Simulation summary

NaAg2 (Fd-3m), neutral Ag vacancy, 24-atom cell | PBE | average outward relaxation of the first-neighbor shell around the defect: -0.012 Å | maximum change in position of a host atom: 0.022 Å
AlInSb2(11-20) surface (P3m1, trigonal), thickness t = 6.8 Å | PBE | electron affinity: 4.41 eV
Se2SnSr (R-3m, rhombohedral) | PBE | average volume per atom: 30.0 Å³/atom
MgO2Zn (R-3m, rhombohedral), neutral vacant magnesium site (Va_Mg), 32 atoms per supercell, pure elements as reference | SevenNet-0 (machine-learned potential) | formation energy: 7.00 eV
Li3PS2Se2 (Fmm2, orthorhombic) | PBE+D3(BJ) | calculated bandgap: 2.20 eV
TeZn (F-43m, cubic) | PBE | unit cell dimension a: 6.180 Å | ρ: 5.432 g/cm^3 | average nearest-neighbor distance ⟨d_NN⟩: 2.676 Å | average bond length from Te to its 4 closest atoms: 2.676 Å [measured: a = 6.104 Å (zincblende, 298 K), density = 5.636 g/cm³ (cubic, single crystal, 298 K)]
monoclinic Ag2CO3 | PBEsol | average volume per atom: 12.3 Å³/atom [measured: volume = 12.57 Å³/atom (diffraction)]
Ge3O8PbZn4, 2D sheet | MACE-MPA-0 (machine-learned potential) | formation enthalpy: -1.16 eV/atom
As5Ga4In(100) surface (I-4, tetragonal), thickness t = 4.6 Å | r2SCAN | ionisation energy: 4.94 eV
Ga3In3S2Se4 (Cm, monoclinic) | PBE+D3(BJ) | calculated bandgap: 0.54 eV
Ga3InSe2Te2 (P3m1, trigonal), neutral native gallium interstitial (Ga_i), 32 atoms per supercell, pure elements as reference | vdW-DF-C09 (remark: doubtful: it includes the strain energy of another functional's geometry) | formation energy: 1.34 eV
As2Mn2Sr (P-3m1, trigonal) | r2SCAN (remark: not the ground state) | average DOS within approximately ±0.4 eV of the Fermi level: 0.719 states/eV per atom | near-E_F spin polarization: -31.78 % | highest spin magnetic moment among all atomic sites: 3.138 μ_B [measured: As2Mn2Sr (trigonal CaAl2Si2-type, P-3m1): ordered moment = 3.6 μB (for Mn, neutron diffraction)]